1. (101̄0) wurtzite InP surface [P6₃mc], 14.6 Å slab: PBEsol theoretical E_g 0.8 eV; vs experiment: InP (P63mc): band gap 1.42 eV (nanostructure, 300 K, photoluminescence)
2. Ti2N2ClBr [Pmm2], sheet, 2 layers: PBE+D3(BJ) theoretical E_g 0.2 eV
3. Cd₃Br₄Cl₂ [P1̄]: LDA theoretical E_g 2.6 eV
4. Ga4TeSeS2 [P3m1]: r2SCAN+D3(BJ)-ATM theoretical E_g 0.9 eV
5. zinc-blende InN: HSEsol theoretical E_g 0.5 eV; vs experiment: band gap 0.61 eV (zincblende, direct)
6. Sc₄AlInN₆ [C2/m]: HSE06 theoretical E_g 2.1 eV
7. (010) Al₂B₃P₅ surface [Cm], 3.4 Å slab: HSE06@PBE theoretical E_g 2.3 eV
8. CaYScTe2Se2 [P2/m]: HSE06 theoretical E_g 1.3 eV
9. (100) Ga₃As₂Sb surface [I4̄m2], 8.4 Å slab: HSE06 theoretical E_g 1.3 eV
10. LaIrCd [P6̄2m]: optB88-vdW theoretical E_g 0.0 eV
11. Cs2GeCl6 [Fm-3m], (111) surface, 22.8 Å film: HSE06@PBE theoretical E_g 3.4 eV
12. ordered InP₀.₇₅As₀.₂₅ [Amm2]: PBE0@PBE theoretical E_g 1.5 eV
13. zinc-blende Si₀.₅Ge₀.₅ [F4̄3m]: HSE06 theoretical E_g 1.1 eV; vs experiment: Si0.5Ge0.5 (alloy, amorphous): optical gap 1.45 eV (film, hydrogenated a-Si,Ge:H, about 50 at.% Ge, glow discharge, Tauc plot)
14. PtCu, thin (112̄0)-oriented layer, t_film ≈ 10 Å, surface ∥ parent {110}_cubic, outermost Cu → Ni: RPBE theoretical E_g 0.0 eV
15. PbLa₂O₄ [Cmcm]: HSE06@PBE theoretical E_g 3.8 eV
16. Ga2AlAs2Sb [P3m1], (11-20) surface, 4.2 Å film: optB88-vdW theoretical E_g 1.6 eV
17. HfTa2Si9C12 [P31m]: GFN1-xTB (tight binding) theoretical E_g 0.0 eV
18. beta-InSe, nanosheet, 2-layer slab: HSE06@PBE theoretical E_g 1.7 eV; vs experiment: bulk InSe (P63/mmc): band gap 1.34 eV (12 K, photoluminescence)
19. O1-NiO₂, nanosheet, 2-layer slab: revPBE theoretical E_g 1.0 eV
20. (001) Si-III surface, film thickness: 6.7 Å, termination: H: HSE03 theoretical E_g 1.2 eV; vs experiment: bulk Si (BC8, Ia-3): band gap 0.03 eV (direct)
21. CdPbSTe [R3m], (11-20) surface, 4.2 Å film: LDA theoretical E_g 1.6 eV
22. chalcopyrite ZnGeP₂: HSE06@PBE theoretical E_g 1.9 eV; vs experiment: band gap 2.2 eV
23. In₃Sb₃SeS₅Te₃, nanosheet: PBE+D3 theoretical E_g 0.9 eV
24. (110) MnAuZn₂ surface [P4/mmm], 5.9 Å slab: PBEsol theoretical E_g 0.0 eV
25. (100) Ba₂PdO₃ surface [Immm], 7.7 Å slab: PBEsol theoretical E_g 0.0 eV
26. ordered InSe₀.₅S₀.₅ [P6₃mc]: HSE06@PBE theoretical E_g 1.2 eV
27. AlSb [I-4m2], (100) surface, 8.2 Å film: PBE theoretical E_g 0.0 eV; vs experiment: bulk AlSb (zincblende, F-43m): band gap 1.58 eV (300 K)
28. (010) orthorhombic PbCl₂ surface, 9.0 Å slab: HSE06@PBE theoretical E_g 4.5 eV; vs experiment: bulk PbCl2 (orthorhombic, Pnma): band gap 4.86 eV (5 K, from n=1 and n=2 excitons, assumed hydrogenic, exciton series)
29. ordered Mg₀.₅Zn₀.₅Te [P3m1]: HSE06@PBE theoretical E_g 2.1 eV
30. MoSTe [P3̄m1], nanosheet, 2-layer slab: PBE+D3(BJ) theoretical E_g 0.9 eV
31. Sc2AlInN4 [Pmmm]: GW (G₀W₀@PBEsol) theoretical E_g 1.9 eV
32. ordered PbSe₀.₂₅S₀.₇₅, nanosheet: r²SCAN theoretical E_g 2.0 eV